First-principles data

| crystal | symmetry | case | method | remark | result | experiment |
|---|---|---|---|---|---|---|
| PtCoO2 | R-3m | - | HISS | - | density of states within about 0.2 eV of the Fermi level 0.053 states/eV per atom | - |
| CsCl-type FeAl | - | ε$_{biax}$ = +0.8% in the (111) plane | PBEsol | - | density of states within about 0.2 eV of the Fermi level 1.112 states/eV per atom; mean Fermi velocity 3.113 10⁵ m/s; spin polarisation near the Fermi level -74.10 %; largest spin moment on one atom 0.735 μB; energy relative to the unstrained cell 2.009 meV/atom; mean in-plane stress, positive in tension 3.401 GPa | unstrained FeAl (Pm-3m): ordered moment = 0 μB (for Fe) |
| Rh3IrAl4 | P4/mmm | - | MS2 | - | density of states within about 0.2 eV of the Fermi level 0.259 states/eV per atom | - |
| rhombohedral CoSc$_2$O | No. 166 | -3% strain applied along the [0001] axis | PBEsol | - | density of states within about 0.2 eV of the Fermi level 0.655 states/eV per atom; mean Fermi velocity 3.341 10⁵ m/s; energy relative to the unstrained cell 7.432 meV/atom; uniaxial stress, positive in tension -6.290 GPa | - |
| BaYMn4P4 | P4/mmm | at 4.5 GPa | r2SCAN | - | density of states within about 0.2 eV of the Fermi level 0.371 states/eV per atom; spin polarisation near the Fermi level -9.60 %; largest spin moment on one atom 2.020 μB | - |
| monoclinic Mn$_3$FeNi$_4$ | No. 10 | - | PBEsol | - | density of states within about 0.2 eV of the Fermi level 0.841 states/eV per atom; spin polarisation near the Fermi level -42.86 %; largest spin moment on one atom 3.406 μB | - |
| cubic TiRhCoTl | No. 216 | - | r2SCAN+SOC | - | density of states within about 0.2 eV of the Fermi level 0.405 states/eV per atom; largest spin moment on one atom 1.487 μB; largest orbital moment on one atom, in size 0.051 μB | - |
| orthorhombic Ni$_2$Se | No. 63 | +1% strain applied along the [001] axis | LDA | - | density of states within about 0.2 eV of the Fermi level 1.133 states/eV per atom | - |
| Ti2ScN | R-3m | on the lattice of Ti2GaN | HSE06 | - | density of states within about 0.2 eV of the Fermi level 0.621 states/eV per atom; mean Fermi velocity 3.218 10⁵ m/s; shear modulus (Hill average) 77.11 GPa; Young's modulus (Hill average) 206.0 GPa; elastic constant C11 382.4 GPa; elastic constant C12 104.8 GPa | - |
| orthorhombic ordered Hf$_{0.5}$Ti$_{1.5}$CN | No. 47 | - | PBEsol | - | density of states within about 0.2 eV of the Fermi level 0.284 states/eV per atom | - |
| orthorhombic TaP | No. 63 | - | SCAN | - | density of states within about 0.2 eV of the Fermi level 0.383 states/eV per atom; mean Fermi velocity 5.658 10⁵ m/s | - |
| monoclinic ordered Sn$_{0.5}$Si$_{3.5}$C | No. 8 | - | mBEEF | - | density of states within about 0.2 eV of the Fermi level 0.020 states/eV per atom | - |
| hexagonal LaRuZn | No. 189 | - | MS2 | - | density of states within about 0.2 eV of the Fermi level 0.575 states/eV per atom | - |
| In3AlN2P2 | Cm | on the lattice of In3AlN2As2 | r2SCAN-L | - | density of states within about 0.2 eV of the Fermi level 0.096 states/eV per atom | - |
| tetragonal BaPdIrSi$_2$ | No. 119 | - | SCAN | - | density of states within about 0.2 eV of the Fermi level 0.513 states/eV per atom | - |
| TaWIr6 | P-6m2 | -1% biaxial strain in the (0001) plane | BEEF-vdW | - | density of states within about 0.2 eV of the Fermi level 0.510 states/eV per atom; energy relative to the unstrained cell 6.712 meV/atom; mean in-plane stress, positive in tension -7.004 GPa | - |
| MnTiMoCo | P4mm | - | LDA | - | density of states within about 0.2 eV of the Fermi level 0.809 states/eV per atom; mean Fermi velocity 2.483 10⁵ m/s; spin polarisation near the Fermi level 14.07 %; largest spin moment on one atom 1.709 μB; magnetocrystalline anisotropy (positive for an easy axis) -0.028 meV/atom; magnetocrystalline anisotropy per volume (positive for an easy axis) -0.342 MJ/m³ | - |
| LuPtC2 | P4/nmm | - | mBEEF | - | density of states within about 0.2 eV of the Fermi level 0.240 states/eV per atom | - |
| Mo4Cu3Ni3 | P3m1 | on the lattice of Mo4Ru3Ni3 | PBEsol | - | density of states within about 0.2 eV of the Fermi level 0.886 states/eV per atom; spin polarisation near the Fermi level -1.54 %; largest spin moment on one atom 0.103 μB | - |
| tetragonal CuGe$_4$Se$_3$Te$_2$ | No. 107 | under 1 GPa | PBEsol | - | density of states within about 0.2 eV of the Fermi level 0.386 states/eV per atom | - |
| hexagonal Ti$_6$SnBi$_2$ | No. 189 | same cell size and shape as Zr$_6$SnBi$_2$ | PBEsol | - | density of states within about 0.2 eV of the Fermi level 1.187 states/eV per atom; shear modulus (Hill average) 11.46 GPa; Young's modulus (Hill average) 31.34 GPa; elastic constant C11 53.66 GPa; elastic constant C12 43.63 GPa; elastic constant C13 24.55 GPa | - |
| hexagonal Mo$_4$AlRuN$_2$ | No. 187 | - | PBEsol | - | density of states within about 0.2 eV of the Fermi level 0.629 states/eV per atom | - |
| orthorhombic YbCuIn$_2$ | No. 63 | - | r2SCAN | doubtful | density of states within about 0.2 eV of the Fermi level 2.095 states/eV per atom | - |
| orthorhombic MoW$_2$Al$_6$ | No. 21 | under 6 GPa | PBEsol | - | density of states within about 0.2 eV of the Fermi level 0.681 states/eV per atom | - |